First-principles data

monoclinic chromous sulfide in C2/c, #15 by LAK -> theoretical minimum direct band gap 0.97 eV
hexagonal In2BP3O12 in P63/m, #176, using the r²SCAN-relaxed structure by G0W0@r2SCAN, plus r2SCAN's shift by spin-orbit coupling -> theoretical minimum direct band gap 7.50 eV
orthorhombic perovskite strontium zirconium trioxide in Pnma, #62, using the r²SCAN-relaxed structure by G0W0@r2SCAN -> theoretical minimum direct band gap 5.92 eV
monoclinic KInS2 in C2/c, #15, geometry from r2SCAN plus rVV10 nonlocal correlation by HSE06 with spin-orbit coupling -> theoretical minimum direct band gap 3.22 eV
hexagonal terbium indate in P63cm, #185 by vdW-DF-cx (remark: 4f levels left out) -> theoretical minimum direct band gap 2.24 eV
orthorhombic Rb2CuVS4 in Fddd, #70 by r2SCANh -> theoretical minimum direct band gap 2.44 eV
CdCl2-type nickelous chloride by vdW-DF-cx -> theoretical minimum direct band gap 1.23 eV; vs observed: band gap = 4.7 eV (single crystal, 100 K, photoconductivity)
orthorhombic chromium(III) oxide chloride in Pmmn, #59, at the r2SCAN+U+rVV10 geometry by G0W0@HSE06 -> theoretical minimum direct band gap 4.37 eV; vs observed: band gap = 2.8 eV
orthorhombic caesium tin iodide in Pnma, #62, geometry from r2SCAN plus rVV10 nonlocal correlation by r2SCAN0 (remark: it relaxed far from the starting structure) -> theoretical minimum direct band gap 1.73 eV
olivine lithium manganese(II) phosphate by r2SCAN0 -> theoretical minimum direct band gap 6.85 eV
cubic bismuth silicon oxide in I23, #197 by PBE0 -> theoretical minimum direct band gap 4.68 eV
orthorhombic Ba8Sn4S15 in Pca21, #29 by PBE0 -> theoretical minimum direct band gap 3.67 eV; vs observed: band gap = 2.31 eV (orthorhombic)